Simulation summary

Within r²SCAN+D3(BJ)-ATM, Ba₃OS₂ [P3̄m1, #164] (P3m1 atomic arrangement with 17% mixed pairs) is found to have a formation enthalpy of -2.54 eV/atom.

Within r2SCAN meta-GGA, rock-salt SnS [Fm3̄m, #225] (pressurized to 4.5 GPa) is found to have a V/N of 22.9 Å^3/atom. In the lab, SnS (Fm-3m) at ambient pressure shows a volume of 24.39 Å³/atom (diffraction).

Within DFT (PBEsol), CsRbZnFeH₆ [P3m1, #156] (remark: without LO-TO splitting) is found to have an ω_max(Γ) of 1698 1/cm.

In₅Ga₃Sb₄As₄ [R3m, #160] was studied in PET-MAD-S 1.6 (machine-learned potential), where its c44 equals 22.64 GPa, its isotropic Poisson ratio (VRH) equals 0.283, its empirically predicted hardness H_V equals 3.791 GPa, its longitudinal sound speed in the polycrystalline material equals 3.874 km/s, its polycrystalline transverse sound velocity equals 2.131 km/s and its θ_D^el equals 228.9 K.